Calculated properties

[r²SCAN+SOC] In3NPSb (space group Cm, no. 8): density of states within about 0.4 eV of the Fermi level = 0.120 states/eV per atom
[PBEsol] MnPt2Ni9 intermetallic (space group P-3m1, no. 164), (0001) surface plane, thickness t = 18.6 Å: work function = 5.25 eV
[r2SCAN] GaAl3As2Sb2 (space group P3m1, no. 156), Hg on the Ga site, sublattice concentration 1/4: lattice constant a = 4.181 Å, lattice constant c = 13.90 Å, mean distance from the doped site to its 4 nearest neighbours = 2.665 Å, change in volume per atom = 0.894 %
[r2SCAN] InAlPAs (space group Pmm2, no. 25), neutral Al monovacancy (next to 4 As), 32-atom host supercell (remark: doubtful: the moment doesn't fit the electron count, so bands are partly filled on this k-mesh): theoretical widest gap near the Fermi level = 1.084 eV, theoretical gap between filled and empty levels = 0.000 eV
[r²SCAN+SOC] SrMg2Zn2 intermetallic (space group I4/mmm, no. 139), neutral Zn monovacancy, 25-atom cell, μi = μi(pure element) (remark: doubtful: it includes the strain energy of another functional's geometry): defect formation energy = 0.84 eV
[HSE06] SrGe2O5 (space group P-1, no. 2), Sb on the Ge site (site 1 of 3), sublattice concentration 1/8: theoretical widest gap near the Fermi level = 3.312 eV, theoretical gap between filled and empty levels = 0.000 eV
[r²SCAN+D3(BJ)] In6Ga2TeSe7 (space group Cm, no. 8), 2D sheet, thickness 1 layer (remark: doubtful): ionization energy = 6.04 eV
[GAM] KGeNO (space group Pca21), (100) surface, 11.5 Å film (remark: doubtful: it includes the strain energy of another functional's geometry): surface energy = 0.73 J/m2
[GW (G0W0 from r²SCAN)] magnesium mercury telluride (MgHg3Te4) (space group Pmn21, no. 31), neutral Te monovacancy (site 1 of 3), 32-atom host supercell: theoretical widest gap near the Fermi level = 1.200 eV, theoretical gap between filled and empty levels = 1.200 eV
[PET-MAD-S 1.6 (machine-learned potential)] SrAg2GeS4 (space group I222): lowest optical phonon at the zone centre (negative if imaginary) = 55.11 cm⁻¹
[r²SCAN+rVV10] tungsten arsenide (WAs2) (space group C2/m, no. 12), neutral As-on-W antisite defect, As-rich limit, 36-atom supercell: defect formation energy = 2.20 eV
[DD-r²SCANH] barium bismuth tantalum oxide (Ba2BiTaO6) (space group C2/m, no. 12): theoretical widest gap near the Fermi level = 4.127 eV, theoretical gap between filled and empty levels = 4.127 eV; vs expt.: Ba2BiTaO6 (R-3): band gap = 3.2 eV (film, 40 nm, optical absorption)
[MGGAC] Y3Au2Zn intermetallic (space group P4/mmm, no. 123), (110) surface plane, thickness t = 12.6 Å: work function = 3.54 eV
[HSE12s] L12 VRh3: density of states within about 0.2 eV of the Fermi level = 0.410 states/eV per atom, mean Fermi velocity = 6.267 10⁵ m/s
[PBEsol] Sn2LaBi3Pb2O12 (space group R3, no. 146): hole mass (harmonic mean over directions) = 1.893 m_e
[optB88-vdW] SrCu2Al3 intermetallic (space group Cmcm, no. 63): density of states within about 0.4 eV of the Fermi level = 0.245 states/eV per atom
[r2SCAN] SrCa5Te6 (space group C2/m): lattice constant a = 7.884 Å, lattice constant b = 13.66 Å, lattice constant c = 7.884 Å
[PBEsol] NbMoS2Se2 (space group Imm2): density of states within about 0.4 eV of the Fermi level = 0.380 states/eV per atom
[r2SCAN] Co4PdNi3 intermetallic (space group C2/m, no. 12), (010) surface plane, thickness t = 5.0 Å: surface energy = 2.27 J/m2
[HSE06] ZrCu5Al7 (space group C2), neutral Zr-on-Al antisite (next to 9 Al, 4 Cu and 1 Zr), 26-atom cell, from the pure elements (remark: doubtful: it includes the strain energy of another functional's geometry): defect formation energy = 0.82 eV
[r²SCAN+rVV10] CaLa2Ag2Al7 intermetallic (space group R3m, no. 160): density of states within about 0.4 eV of the Fermi level = 0.403 states/eV per atom
[HSEsol] YZr2Ga9 intermetallic (space group P4/mmm, no. 123), Ti on the Zr site, sublattice concentration 1/4: density of states within about 0.4 eV of the Fermi level = 0.338 states/eV per atom
[r²SCAN+D3(BJ)] LiLa2AuO2Te2 (space group P-4m2, no. 115), S on the O site (site 2 of 2), sublattice concentration 1/8: substitution energy = 3.66 eV
[HSE06] CaB2GeO6 (space group R-3, no. 148), In on the Ge site, sublattice concentration 1/4: theoretical widest gap near the Fermi level = 5.949 eV, theoretical gap between filled and empty levels = 0.000 eV, net spin moment of the cell = 1 μB, largest spin moment on one atom = 0.091 μB